Calculated properties

The (201) facet of AgZn₃ intermetallic (space group Pmmn) was studied in r2SCAN, where its workfunction equals 4.30 eV.
Within r2SCAN+rVV10, the (0001) surface of Ca2InS3 (space group P-3m1) is found to have a workfunction of 4.60 eV.
The (001) facet of Ba₂Zn intermetallic (space group I4/mmm) was studied in r2SCAN+rVV10, where its workfunction equals 2.67 eV.
The (012) facet of lithium yttrium aluminum boride LiYAlB₆ (space group Pmma) was studied in r2SCAN, where its workfunction equals 3.50 eV.
Within r2SCAN, the (10-12) facet of scandium zirconium phosphide Sc₄ZrP₅ (space group P6₃/mmc) is found to have a workfunction of 3.83 eV.
Within r2SCAN, the (001) facet of magnesium titanium nitride MgTi₂N₃ (space group Immm) is found to have a workfunction of 2.78 eV.
The (211) facet of PaAu₂Sn intermetallic (space group Fm-3m) was studied in PBEsol, where its workfunction equals 3.97 eV.
Within r2SCAN, the (001) surface of CaFe2As2 (space group I4/mmm) is found to have a workfunction of 1.77 eV. Experiment gives it a work function of 2.7 eV (122-type iron arsenide, (001) face, photoemission spectroscopy).
The (10-12) surface of Sc4AsSe3 (space group P63/mmc) was studied in r2SCAN, where its workfunction equals 3.23 eV.
The (001) facet of lanthanum lead oxide LaPb₃O (space group P4/nmm) was studied in r2SCAN, where its workfunction equals 3.70 eV.
Within r2SCAN, the (10-10) facet of PdAg intermetallic (space group P6₃/mmc) is found to have a workfunction of 4.73 eV.
Within r2SCAN, the (103) facet of Sc₃AsSe₂ (space group Immm) is found to have a workfunction of 3.17 eV.